Computed values

GeAsSe (#52), +3% equibiaxial strain in (001) | rVV10 | cell volume per atom 27.3 Å³ per atom [experiment: unstrained GeAsSe (Pnna): volume = 24.94 Å³/atom (diffraction)]